DFT results

Mg8Mn2Si5 (I4/m, #87)
functional: r2SCAN+rVV10
net moment: 0.00 μB/atom

Ag3NbSe4 (P-43m, #215)
functional: DFT (PBE)
net moment: 0.00 μB/atom

BF7Mn2 (C2, #5)
functional: hybrid DFT (HSE06)
theoretical least direct gap: 5.70 eV
density: 3.18 g/cm³

Na2MnSnS4 (P2/m)
functional: DFT (PBE)
net moment: 0.00 μB/atom

NaCaBi (P4/nmm)
functional: hybrid DFT (HSE06)
theoretical least direct gap: 0.73 eV
theoretical band gap with spin-orbit coupling: 0.17 eV

CdLi4S7Sn2 (Cc, #9)
functional: DFT (r2SCAN)
volume: 22.6 Å³/atom

AuInY2 (Fm-3m, #225)
functional: DFT (PBE)
shear modulus: 26.7 GPa
Young's modulus: 71 GPa

HIrO2 (Pnnm, #58)
functional: hybrid DFT (HSE06)
theoretical least direct gap: 3.45 eV

Cs2GaNiO4 (I-4, #82)
functional: r2SCAN+U
net moment: 0.00 μB/atom

BrNNb (Pmmn, #59)
functional: DFT (r2SCAN)
energy of formation: -1.16 eV/atom

F7Lu2Rb (P-31c, #163)
functional: DFT (r2SCAN)
theoretical band gap: 7.13 eV

AgAlTe4Zn2 (I-42m, #121)
functional: HSEsol
volume: 28.9 Å³/atom

AgF6K2Rh (R3, #146)
functional: DFT (r2SCAN)
net moment: 0.00 μB/atom

LuO6Sr2Ta (P2_1/c, #14)
functional: hybrid DFT (HSE06)
theoretical band gap: 5.49 eV

Mg2O6RuSc (P1, #1)
functional: DFT (r2SCAN)
energy of formation: -2.53 eV/atom

Au2HgS2 (C2/m, #12)
functional: r2SCAN+rVV10
volume: 23.9 Å³/atom

MgS4Sc2 thiospinel
functional: HSEsol
theoretical least direct gap: 2.53 eV
density: 2.72 g/cm³
energy above competing phases: -5 meV/atom
experimental value: band gap 3.0 eV (powder, 300 K, optical)

CsMn4PSe3 (Amm2, #38)
functional: r2SCAN+rVV10
largest atomic moment: 3.92 μB
magnetisation: 0.00 T
lead of parallel spins over the best other order: -455 meV per magnetic atom

Ba2MoO6Sr (R-3, #148)
functional: DFT (r2SCAN)
volume: 15.8 Å³/atom

In2Pd3ZnZr2 (R3m, #160)
functional: DFT (r2SCAN)
bulk modulus: 138 GPa

IrOsTb6 (Amm2, #38)
functional: DFT (r2SCAN)
density: 10.35 g/cm³
energy above competing phases: 29 meV/atom
states at Fermi level: 0.75 per eV per atom

LiN4Re2 (Pnnm, #58)
functional: DFT (r2SCAN)
density: 9.72 g/cm³
energy above competing phases: 171 meV/atom
cohesive energy: 5.35 eV/atom
states at Fermi level: 0.26 per eV per atom

PdSbU (P6_3mc, #186)
functional: DFT (r2SCAN)
volume: 23.5 Å³/atom

AuCuLi2O4 (P-1, #2)
functional: DFT (r2SCAN)
net moment: 0.00 μB/atom

B2Li3Mg2Ti2 (P-6m2, #187)
functional: DFT (r2SCAN)
energy of formation: -0.35 eV/atom

FInSe (P3m1, #156)
functional: r2SCAN+rVV10
net moment: 0.00 μB/atom

CrCuO2 (R-3m, #166)
functional: r2SCAN+U
density: 5.62 g/cm³
energy above competing phases: -50 meV/atom

Br8NbSi (C2/m, #12), non-spin-polarized
functional: r2SCAN+D4
energy of formation: -0.94 eV/atom

Na2Sr(OH)2S·6H2O (Cm, #8)
functional: r2SCAN+rVV10
energy of formation: -1.23 eV/atom

B4OsTa5 (P4/m, #83)
functional: DFT (PBE)
net moment: 0.00 μB/atom

SSe2Ti (P2_1/m, #11)
functional: r2SCAN+rVV10
energy of formation: -1.02 eV/atom

PbFCl-type CaBrF (P4/nmm)
functional: r2SCAN+rVV10
theoretical least direct gap: 5.75 eV